Computed values

rhombohedral Sb4S3 (No. 166), biaxially strained by +1% in the (0001) plane by HSE06 → computed band-gap energy 0.0 eV
trigonal GeW4Se10 (No. 164) by GFN1-xTB (tight binding) → computed band-gap energy 0.0 eV
AlMn2B2 MAB phase, +2.4% (100) biaxial strain, out-of-plane dimension fixed by HSE06 → computed band-gap energy 0.0 eV [observed: unstrained AlMn2B2 (Cmmm): band gap = 0 eV (metallic, no gap)]
monoclinic CAsF5N2OTe2 (No. 14) by HISS → computed band-gap energy 2.4 eV
monoclinic C14H24Ge2 (No. 12) by evGW0@r2SCAN → computed band-gap energy 7.7 eV
monoclinic Fe2K6O5 (No. 8), uniaxial strain ε = +1.6% along [001] by PBEsol → computed band-gap energy 1.3 eV
tetragonal Pd3Sc2Y (No. 123), P = 5 GPa by rev-vdW-DF2 → computed band-gap energy 0.0 eV
Ca3SeO6 (R-3) by AM05 → computed band-gap energy 3.2 eV
orthorhombic NaAgBaSe2 (No. 67) by LDA → computed band-gap energy 0.9 eV
Cu2MgCl4 (Fmm2) by HSE06 → computed band-gap energy 3.5 eV
cubic GaLaO3 (No. 221) by r2SCAN → computed band-gap energy 3.9 eV [observed: GaLaO3 (Pnma): band gap = 4.4 eV]
BaMoPO6 (P312) by PBE0 → computed band-gap energy 3.1 eV